Calculated properties

At the PBEsol level, PdC$_{2}$ (Pa$\bar{3}$, no. 205) shows a volume of 10 Å³ per atom.

According to SCAN+rVV10, Li$_{2}$HfO$_{3}$ (Cmmm, no. 65) has a volume of 10 Å³ per atom.

According to WC, Ir2RhCu (P4mm) has a volume of 13 Å³ per atom.

At the rVV10 level, C$_{5}$N$_{4}$ (R3c, no. 161) (at p = 0.5 GPa) shows a volume of 13 Å³ per atom.

According to PET-OMAD-S (machine-learned potential), TiIrRhCu (F-43m) has a volume of 13 Å³ per atom.

At the HSE06 level, Sc$_{2}$InTe$_{2}$S$_{2}$ (C2/m, no. 12) (remark: doubtful: it relaxed to a cell whose proportions differ from the given one's by over 8%) shows a volume of 28 Å³ per atom.

According to PET-OMAD-S (machine-learned potential), ScTiN (P$\bar{6}$m2, no. 187) has a volume of 14 Å³ per atom.

In the lab, NiPtF6 (R-3) shows a volume of 12.00 Å³/atom (diffraction). At the r2SCAN level, NiPtF$_{6}$ (R$\bar{3}$, no. 148) shows a volume of 12 Å³ per atom.

In the lab, Zr0.5Ti0.5Se2 (P2/m) shows a volume of 23.13 Å³/atom (diffraction). At the LDA level, ordered Zr$_{0.5}$Ti$_{0.5}$Se$_{2}$ (P2/m, no. 10) shows a volume of 22 Å³ per atom.

According to LDA, Ba2AlTaO6 (Fm-3m) (at 4 GPa) has a volume of 12 Å³ per atom.

According to r2SCAN, full-Heusler MnCo$_{2}$Ge (-1.5% (001) biaxial strain) has a volume of 11 Å³ per atom.

At the SevenNet-0 (machine-learned potential) level, Mg$_{3}$ZrIr$_{4}$ (P4/mmm, no. 123) shows a volume of 16 Å³ per atom.

According to MACE-MPA-0 (machine-learned potential), ScNiZn4 (P-6m2) has a volume of 15 Å³ per atom.

According to HSE06, Ta$_{2}$Ti$_{2}$Ir$_{3}$Rh (Fmmm, no. 69) has a volume of 15 Å³ per atom.

According to r2SCAN+rVV10, PtAlF$_{6}$ (C2/m, no. 12) has a volume of 12 Å³ per atom.

At the PET-MAD-S 1.6 (machine-learned potential) level, Na$_{3}$WO$_{3}$F$_{3}$ (R3, no. 146) (+2.4% strain applied along the [0001] axis) shows a volume of 13 Å³ per atom.